Co₂PtCu₄ (space group No. 44), with the lattice vectors of Co₂PtNi₄ by HSE06 → total magnetic moment per atom 0.66 Bohr magnetons per atom
C₈H₈OS₂ (space group No. 2), (001) in-plane biaxial strain of +1.5%, no out-of-plane cell relaxation by r²SCAN+D3(BJ)-ATM → calculated minimum vertical band gap 2.269 eV
C₁₆H₁₀HgN₄O₂ (space group No. 2), pressure: 1 GPa by r²SCAN+D3(BJ) → d_max from Hg to its first coordination shell 2.048 Å, ΔV/V_0 -5.437 %
HgCd3Se4 (space group R3m) by r²SCAN → cell volume per atom 29.1 A^3/atom
SrFe₂O₆ (space group No. 193), with the lattice vectors of SrRu₂O₆ by r²SCAN → total magnetic moment per atom 0.67 Bohr magnetons per atom
WMo₂Se₆ (space group No. 187), +1.5% equibiaxial strain in (0001) by HSE06+D3 → cell volume per atom 21.3 A^3/atom
NiCO₅ (space group No. 1), parallel spin alignment by rVV10 → cell volume per atom 11.1 A^3/atom
Hf2VSe4Te2 (space group P3m1) by optPBE-vdW → total magnetic moment per atom 0.11 Bohr magnetons per atom
ZrNbCu₂Sn₄ (space group No. 8), pressure: 16 GPa by BEEF-vdW → DOS within ~0.4 eV of E_F 0.304 states/eV per atom
FePb₂C₆N₆ (space group No. 147) by mBEEF → m_e* 1.61 m_e
MnCuZn₆ (space group No. 123), +1% equibiaxial strain in (001) by PBEsol → lattice constant a 3.919 Å, c-axis lattice parameter 6.901 Å, mass density 8.001 g/cm3, average nearest-neighbor distance 2.605 Å, d_min(Zn–first shell) 2.599 Å, d_max from Zn to its first coordination shell 2.771 Å
TiRuSi (space group Pnma), -4.5% biaxial strain in the (001) plane, other dimensions held by CHGNet 0.3.0 (machine-learned potential) → E(ε) − E(0) 64.75 meV per atom, avg. in-plane stress (+ = tension) -18.06 GPa
AgIn₃Sb₂Te₂ (space group No. 115) by LDA (remark: doubtful: it includes the strain energy of another functional's geometry) → E_f -0.13 eV atom⁻¹
Fe₂Au₆Li (space group No. 12) by MACE-MPA-0 (machine-learned potential) → lowest zone-centre optic mode frequency (negative when imaginary) 49.02 cm^-1
Rb₂AuCuTe₂ (space group No. 12) by LDA → m_e* 0.25 m_e
Pd2Si3 (space group P63/mmc) by PET-OMAD-S (machine-learned potential) → c44 43.95 GPa, VRH Poisson's ratio 0.382, polycrystalline P-wave velocity 5.581 km/s, S-wave velocity of the polycrystalline material 2.441 km/s, Debye characteristic temperature from elastic data 328.5 K
MgLa₃Ru (space group No. 221) by r²SCAN-L → calculated energy band gap 0.00 eV
Mo₃GeSi₅ (space group No. 107), +2% equibiaxial strain in (110) by optPBE-vdW → calculated energy band gap 0.00 eV
Ba₃ZnP₂O (space group No. 123), pressure: 3 GPa by evGW@r²SCAN → calculated energy band gap 1.39 eV
CaPtO3 (space group P63/mmc) by r²SCAN → cell volume per atom 13.2 A^3/atom; vs expt.: CaPtO3 (Cmcm): volume 11.40 Å³/atom (diffraction)
MoPt₃Co₂ (space group No. 187) by PET-OMat-S (machine-learned potential) → G_VRH 78.27 GPa, Hill-averaged Young's modulus 209.5 GPa, c11 310.3 GPa, c12 185.4 GPa, c13 147.5 GPa, c33 366.5 GPa
cubic bismuth trifluoride by GLLB-SC → calculated minimum vertical band gap 7.921 eV
fcc argon (space group No. 225) by LDA → m_e* 0.60 m_e; vs expt.: electron mass 0.5 m_e (solid, from Wannier series of Xe impurity, impurity exciton spectra)
Ti₃RuZn₂ (space group No. 123), +2% uniaxial strain parallel to [001] by MACE-MPA-0 (machine-learned potential) → cell volume per atom 15.3 A^3/atom
MgCd₂Zn₄Te₇ (space group No. 160) by r²SCAN → cell volume per atom 31.1 A^3/atom
IrNiGe2Si2 (space group R-3m) by LDA (remark: doubtful: it includes the strain energy of another functional's geometry) → E_f -0.31 eV atom⁻¹
Y4InGaN2 (space group P-6m2) by PET-OMat-S (machine-learned potential) → E_f -1.09 eV atom⁻¹
Cr₇Al (space group No. 139) by PBEsol → mass density 7.074 g/cm3, average nearest-neighbor distance 2.425 Å, lattice constant a 4.005 Å, c-axis lattice parameter 11.44 Å, average of the 14 shortest interatomic distances from the Al site 2.643 Å
Au₅In₂Bi₂ (space group No. 164), with the lattice vectors of Au₅In₂Sb₂ by PBEsol → calculated energy band gap 0.00 eV
Ba₂ZnAl (space group No. 44) by HSE12s+SOC → average Fermi velocity 3.939 10⁵ m/s
C₃H₅N₅ (space group No. 14), pressure: 4 GPa by PET-OMat-S+D3(BJ) (machine-learned potential) → cell volume per atom 7.5 A^3/atom; vs expt.: C3H5N5 (P21/c) at ambient pressure: volume 9.31 Å³/atom (295 K, diffraction)
LaMn₂SiN (space group No. 63), +0.75% uniaxial strain parallel to [100] by r²SCAN (remark: doubtful: the gap is so narrow that the bands may be crossed or inverted) → calculated minimum vertical band gap 0.224 eV